{"compound": "Cs2KMnO4", "space_group": "Cmc21, orthorhombic", "method": "r²SCAN+U", "cell volume per atom [Å³/atom]": 22}
{"compound": "MnSnO4", "space_group": "I41md", "method": "r²SCAN+rVV10", "cell volume per atom [Å³/atom]": 11}
{"compound": "SbSCl", "space_group": "Pmc21", "method": "r²SCAN+D4", "cell volume per atom [Å³/atom]": 26}
{"compound": "NaNiWCl6", "space_group": "P2221, orthorhombic", "method": "r²SCAN+U+rVV10", "cell volume per atom [Å³/atom]": 24}
{"compound": "NeTl2Ca3O4", "space_group": "P-3m1, trigonal", "method": "r²SCAN+rVV10", "cell volume per atom [Å³/atom]": 17}
{"compound": "Cs2Cu4ClF11", "space_group": "C2, monoclinic", "method": "r2SCAN", "cell volume per atom [Å³/atom]": 16}
{"compound": "Na2CuFeO4", "space_group": "R-3m, rhombohedral", "method": "r²SCAN+U", "cell volume per atom [Å³/atom]": 10}
{"compound": "CsHg2I5", "space_group": "P321, trigonal", "method": "r²SCAN+rVV10", "cell volume per atom [Å³/atom]": 43}
{"compound": "Hg2I3Br", "space_group": "R3m", "method": "r2SCAN", "cell volume per atom [Å³/atom]": 55}
{"compound": "Tl2Pb6Sb4Te7", "space_group": "R-3m, rhombohedral", "system": "no spin", "method": "r²SCAN+rVV10", "cell volume per atom [Å³/atom]": 33}
{"compound": "Rb2NaBiF6", "space_group": "Fm-3m, cubic", "method": "HSEsol", "cell volume per atom [Å³/atom]": 18, "observed": "volume = 18.24 Å³/atom (diffraction)"}
{"compound": "Li2Si2O5", "space_group": "P1, triclinic", "method": "r2SCAN", "cell volume per atom [Å³/atom]": 12, "observed": "Li2Si2O5 (Ccc2): volume = 11.23 Å³/atom (293 K, diffraction)"}
{"compound": "CaIrNbO6", "space_group": "P21, monoclinic", "method": "r²SCAN+rVV10", "cell volume per atom [Å³/atom]": 12}
{"compound": "LaRuRhP2", "space_group": "P4/nmm, tetragonal", "method": "r2SCAN", "cell volume per atom [Å³/atom]": 18}
{"compound": "chalcopyrite ZnSnN2", "space_group": "I-42d", "method": "r2SCAN", "cell volume per atom [Å³/atom]": 14}
{"compound": "InRh2I7", "space_group": "Fdd2, orthorhombic", "method": "r²SCAN+rVV10", "cell volume per atom [Å³/atom]": 32}